VW3Si4 [Pmmm, No. 47] by HSE06 → atomic volume 13.8 Å^3/atom
MgHgS2 [P-4m2] by PBEsol+D3(BJ) (remark: doubtful: it includes the strain energy of another functional's geometry) → total energy with respect to the R-3m structure -40.77 meV atom⁻¹
layered perovskite strontium orthotitanate by r²SCAN+D3(BJ)-ATM → one-third of the trace of the high-frequency dielectric tensor 4.553, zero-frequency electronic refractive index (directional average) 2.134, refractive index difference ne − no -0.052; vs experimental value: electronic permittivity 4.5 (powder, infrared reflectivity fit)
ordered Al0.2Ga0.8P0.8Sb0.2 [R3m, No. 160] by HSE06 → electron band mass 0.19 m₀
Zn3CdBe3Te7 [R3m, No. 160] by r2SCAN → hole eff. mass (directional harmonic avg.) 0.431 m₀
Zn2Be3Se5 [R3m, No. 160] by MACE-MPA-0+D3(BJ) (machine-learned potential) → lowest zone-center optical phonon frequency (negative if imaginary) 40.64 cm^-1
NiPt [R-3m, No. 166] by PBEsol → total magnetic moment per atom 0.51 Bohr magnetons per atom; vs experimental value: Ni0.5Pt0.5 (alloy, Fm-3m): saturation moment per atom 0.22 μB (average moment per atom)
TaCr5 [P6/mmm, No. 191] by PBEsol → density of states within about 0.2 eV of the Fermi energy 0.858 states/eV per atom, shear modulus (VRH average) 63.83 GPa, modulus of elasticity (Hill average) 176.3 GPa, Poisson's ratio (Voigt–Reuss–Hill average) 0.381, aggregate compressional wave velocity VP 5.909 km/s, polycrystalline shear wave velocity 2.594 km/s